Calculated properties

Ir1 Ni1 W2 (space group Pmm2, orthorhombic), +1.5% uniaxial strain along [100] / GGA-PBEsol (remark: without LO-TO splitting) / highest Γ-point phonon frequency: 229 1/cm
Al1 Cl4 Se1 Ta1 (space group C2, monoclinic), on the lattice of TaGaSeCl4 / GGA-PBEsol / lowest ω_opt(Γ) (< 0 if imaginary): -77.58 1/cm
Ge1 I4 Si3 Te4 (space group P1, triclinic), -1.5% biaxial strain in the (010) plane / HSE06+D3(BJ) / volume: 33 Å^3/atom
Ga1 In1 S3 (space group Cmc21, orthorhombic), -3% uniaxial strain along [100] / HSE06+D3(BJ) / volume: 21 Å^3/atom
Cd1 Cl2 H2 O2 Pb1 (space group P3m1, trigonal) / TPSS / electron band mass: 0.36 mₑ
Mg1 N1 Zr2 (space group R-3m, rhombohedral) / MS-PBEl / electronic density of states near the Fermi level (within about 0.2 eV): 0.693 states/eV per atom / mean magnitude of the group velocity on the Fermi surface: 3.157 10⁵ m/s
Au1 Ba2 Sb1 (space group P4/mmm, tetragonal) / GGA-PBEsol / formation enthalpy: -0.8 eV per atom
Cs1 Na1 P2 Zn2 (space group P-3m1, trigonal) / r2SCAN meta-GGA / lattice parameter along the a axis: 4.052 Å / unit-cell edge length c: 10.08 Å / ρ_calc: 4.039 g/cm^3 / average nearest-neighbor distance: 2.703 Å
CsCl-type AuMg, +0.75% biaxial strain in the (001) plane / MACE-MPA-0 (machine-learned potential) / volume: 18 Å^3/atom; vs expt.: unstrained AuMg (Pm-3m): volume = 17.48 Å³/atom (diffraction)
Ge4Sn2S4TeSe (space group Cm), -0.5% biaxial strain in the (001) plane / r2SCAN meta-GGA (remark: doubtful: it relaxed to a cell whose proportions differ from the given one's by over 8%) / volume: 24 Å^3/atom
Co1 Mg1 Zr1 (space group Cmcm, orthorhombic), at 9 GPa / LDA (VWN) / electronic density of states near the Fermi level (within about 0.2 eV): 0.683 states/eV per atom
Cd1 Ga4 Mg1 O8 (space group F-43m, cubic) / SCAN (remark: doubtful: it includes the strain energy of another functional's geometry) / formation enthalpy: -2.1 eV per atom